{"compound": "K1 Na3 O5 W1", "space_group": "C2/m", "method": "r2SCAN", "density [g/cm³]": 4.22, "energy above competing phases [meV/atom]": -1, "cohesive energy [eV/atom]": 4.79}
{"compound": "Ge1 Ru3", "space_group": "P4/mmm", "method": "r2SCAN", "magnetic moment [μB per atom]": 0.0}
{"compound": "K2 O4 Ti1 Zn1", "space_group": "Pca2_1", "method": "HSE06", "theoretical band gap [eV]": 5.4}
{"compound": "Au3 Dy2 Ga5", "space_group": "Ibam", "system": "V_Ga^0, Ga-rich conditions", "method": "r2SCAN", "formation energy [eV]": 1.2}
{"compound": "Co2As2O7", "space_group": "P21/c", "method": "r²SCAN+U", "volume [Å³ per atom]": 12, "lab value": "Co2As2O7 (P-1): volume = 11.81 Å³/atom (295 K, diffraction)"}
{"compound": "Cd2 Hg2 Se5 Zn1", "space_group": "I-4m2", "system": "H_i", "method": "r²SCAN+rVV10, against HSE06's band edges", "formation energy of interstitial H⁺ at the valence-band top [eV]": 0.59}
{"compound": "Ge1 O5 Pb3", "space_group": "P2_1", "method": "r2SCAN", "density [g/cm³]": 8.28, "energy above competing phases [meV/atom]": -3, "cohesive energy [eV/atom]": 4.42}
{"compound": "β-NaFeO2-type magnesium tin nitride", "method": "HSE06", "formation energy [eV per atom]": -0.4}
{"compound": "Mg1 O6 Sr2 Te1", "space_group": "C2/m", "system": "(20-1) surface", "method": "r2SCAN", "surface energy [J/m²]": 1.4}
{"compound": "Bi1 La2 Ni1", "space_group": "Pnma", "method": "r2SCAN", "elongation of the equilibrium shape": 1.16, "flatness of the equilibrium shape": 1.05, "share of the equilibrium shape on its main form of face [%]": 26, "mean surface energy of the equilibrium shape [J/m²]": 0.83, "formation energy of a 5 nm particle [eV per atom]": -0.603, "sphericity of the equilibrium shape": 0.95}
{"compound": "Na3AlP2", "space_group": "Ibam", "method": "HSE06", "theoretical band gap [eV]": 2.2}
{"compound": "orthorhombic gadolinium scandate", "system": "(001) surface", "method": "r²SCAN+rVV10", "surface energy [J/m²]": 1.7}
{"compound": "As1 Cs1 Se3", "space_group": "P2_1", "method": "an optimally tuned hybrid (PBE-based, with a spin-orbit correction)", "theoretical excess of the least direct gap over the band gap, by the optimally tuned hybrid [eV]": 0.01}
{"compound": "tetragonal barium peroxide", "space_group": "I4/mmm", "method": "r²SCAN0", "volume [Å³ per atom]": 16, "lab value": "volume = 16.52 Å³/atom (diffraction)"}
{"compound": "Ru2VIn", "space_group": "P4/mmm", "method": "r2SCAN", "surface energy of the lowest termination of the easiest face [J/m²]": 1.03, "work function of the lowest termination of the easiest face [eV]": 4.05}
{"compound": "Ge3 Se2 Te1", "space_group": "Cm", "method": "r²SCAN+rVV10", "volume [Å³ per atom]": 25}